DFT results

At the revTPSS level, intermetallic IrCo6 in R-3 shows a mean density of states in a window of roughly ±0.4 eV centred on E_F of 1.205 states/eV per atom, a spin polarisation in the vicinity of the Fermi level of -44.05 % and a maximum spin magnetic moment on a single atom of 1.677 μ_B.
According to PBE0@PBE, ordered Mg0.5Zn0.5O(11-20) surface in R-3m (4.6 Å slab) has an ionization potential of 6.13 eV.
At the PBEsol level, ordered Zr0.5Ti0.5O2(110) surface in Pmc2_1 (3.6 Å slab) shows a conduction band minimum below the vacuum level of 3.65 eV.
According to HSE06@PBE, 2H-aluminum nitride(11-20) surface (9.3 Å slab) has a calculated E_g (direct) of 4.294 eV. Experimentally, bulk AlN (wurtzite, P63mc) has a band gap of 6.1 eV (0 K).
According to r²SCAN, Br substituting for N in rock-salt ThN in Fm-3m (1 in 16) has an a of 5.218 Å, an average nearest-neighbor distance at the 6-coordinate dopant site of 2.807 Å and a relative change in mean atomic volume of 2.853 %.
According to r²SCAN, As_S (next to 1 Nb and 2 Ta) in a sheet of ordered Ta0.75Nb0.25S2 (1/24 substitution) has a substitution energy E_sub of 2.28 eV.
According to PBE+D3, CuZnSi2O6 in Cm (remark: doubtful: it includes the strain energy of another functional's geometry) has a mixing enthalpy with respect to Cm ZnSiO3 and Cm CuSiO3 of 11.64 meV per atom.
At the PBEsol level, the (100) surface of tungsten titanium oxide (WTiO4) in Imm2 (4.0 Å slab) shows a conduction band minimum below the vacuum level of 4.07 eV.
According to SevenNet-l3i5 (machine-learned potential), Ba2Si3Ge in Imm2 has a ΔH_f of -0.40 eV/atom.
At the LDA level, Al2Ga3BAsSb5 in Cm shows a mixing enthalpy with respect to P1 Ga3Al3AsSb5 and P1 Ga3B3AsSb5 of 14.33 meV per atom.
According to SCAN, zincblende Si0.5Ge0.5 has a volume per atom of 21.3 Å^3/atom.
According to PBE, NiAs-type chromium monotelluride(11-20) surface in P6_3/mmc (8.3 Å slab) has a mean NN distance of 2.760 Å, a slab thickness between the outermost nuclei of 6.516 Å and a shortest nearest-neighbor distance of 2.733 Å.
According to vdW-DF, a 2D form of Ga2AlIn3S3Se3 has a calculated maximum bandgap in the neighbourhood of the Fermi energy of 1.575 eV and a calculated HOMO-LUMO gap of 1.575 eV.
At the LDA level, NiAs-type zirconium monotelluride(11-20) surface (3.7 Å slab) shows a mean density of states in a window of roughly ±0.4 eV centred on E_F of 1.234 states/eV per atom.
At the LDA level, wurtzite indium arsenide(10-10) surface in P6_3mc (3.8 Å slab) shows an ionization potential of 5.31 eV. Experimentally, InAs (F-43m) has an ionisation energy of 5.3 eV (photoemission threshold).
At the LDA (VWN) level, the (111) surface of La3Ga in Pm-3m (11.4 Å film) (remark: doubtful: it includes the strain energy of another functional's geometry) shows a surface energy σ of 0.89 J m⁻².
According to MS2, intermetallic Li3Ga2(0001) surface in R-3m (9.2 Å slab) (remark: doubtful: it includes the strain energy of another functional's geometry) has a surface energy σ of 1.98 J m⁻².
At the rev-vdW-DF2 level, a neutral H interstitial in GaCCl in P-3m1 (24-atom cell) shows a mean density of states in a window of roughly ±0.4 eV centred on E_F of 0.127 states/eV per atom.
At the PBEsol level, Ag4BC3 in P-6m2 shows a ΔH_f of 0.82 eV/atom.
According to LDA, V_La× in La2SbBi in R-3m (28-atom host supercell, chemical potentials taken from the elemental phases) (remark: doubtful: it includes the strain energy of another functional's geometry) has a formation energy E_f of 5.48 eV.
At the PBE0@PBE level, Mg2Cs2Br3I3 in Pm shows a calculated E_g of 5.35 eV.
According to HSE06@PBE, Ga_Al (4-fold site) in theta-alumina (1/16 substitution) has a calculated maximum bandgap in the neighbourhood of the Fermi energy of 6.021 eV and a calculated HOMO-LUMO gap of 6.021 eV. Measurements on undoped Al2O3 (θ, C2/m) find a band gap of 7.4 eV.
According to PBE0@PBE, alpha-PbO2-type tin dioxide in Pbcn has a calculated E_g of 3.73 eV. In the lab, SnO2 (Pbcn) shows a band gap of 3.74 eV (film, optical transmission).
At the PBEsol level, rocksalt scandium nitride in Fm-3m shows a ΔH_f of -2.08 eV/atom. In the lab, it shows a formation enthalpy of -75 kcal/mol (298 K).